Simulation summary

cubic perovskite SrRuO3, 5 GPa by GGA-PBEsol → V/N 11.6 A^3/atom; vs experiment: SrRuO3 (Pnma) at ambient pressure: volume 12.08 Å³/atom (diffraction)
Bi2Sb2Se3Te3 [Cm] by HSE06 hybrid DFT (remark: doubtful: the step to a band edge, which was taken from another method's bands, may not hold here) → calculated band-gap energy 0.00 eV
O8 Si3 Zr1 [P3] by GGA-PBE → theoretical density 2.224 g/cm³, ⟨d_NN⟩ 1.653 angstrom, unit-cell edge length c 9.201 angstrom, avg. NN distance at the Zr site (4 neighbors) 1.957 angstrom
Ge1 Si1 [P3m1], uniaxial strain ε = +0.75% along [0001] by Tersoff (force field) → V/N 21.4 A^3/atom
S5 Ta1 V1 [I4mm] by PET-OMat-S (machine-learned potential) → ΔH_f -0.40 eV atom⁻¹
MnCdCl4, sheet by HSE06 hybrid DFT → calculated band-gap energy 4.64 eV
Ga1 In2 N4 Y1 [Pm], 1.5 GPa by DFT-LDA → calculated band-gap energy 0.65 eV
C1 Hf2 N3 Nb2 [Pm] by PET-OMat-S (machine-learned potential) → G_VRH 146.8 GPa, modulus of elasticity (Hill average) 369.5 GPa, Poisson's ratio (Voigt–Reuss–Hill average) 0.258, polycrystalline longitudinal sound velocity 6.484 km/s, shear sound speed (polycrystalline) 3.703 km/s, Θ_D (elastic) 541.7 K
Co2PdNi2 [R-3m], at 10 GPa by GGA-PBEsol → V/N 11.0 A^3/atom
Ba1 O6 Sr1 Ti2 [Fm-3m], uniaxial strain ε = -1.6% along [001] by PET-OMat-S (machine-learned potential) → strain energy per atom 2.602 meV atom⁻¹, stress along the uniaxial loading direction (positive for tension) -4.164 GPa
Ba1 Hf1 O6 Sr1 Ti1 [Pmmm], (001)-plane biaxial strain: +1% by rVV10 → calculated band-gap energy 2.27 eV
Cl3 Cs1 Mn1 [R-3m], uniaxial strain ε = +3% along [1-100] by r2SCAN meta-GGA (remark: not the ground state) → total magnetic moment per atom 1.00 μB per atom
RbSbO2 [C2/c] by GGA-PBEsol → avg. NN distance at the Rb site (6 neighbors) 2.981 angstrom
Ge5Si3 [P3m1], at 4 GPa by GGA-PBE → V/N 21.4 A^3/atom
Al1 In4 Sb5 [R3m] by WC (remark: doubtful: it includes the strain energy of another functional's geometry) → ΔH_f -0.07 eV atom⁻¹
Bi1 Sb1 Se2 Te1 [R3m] by PET-MAD-S 1.6+D3(BJ) (machine-learned potential) → K_0 35 GPa; vs experiment: Bi1 Sb1 Se2 Te1 (alloy, R-3m): bulk modulus 46.5 GPa (high-pressure X-ray diffraction)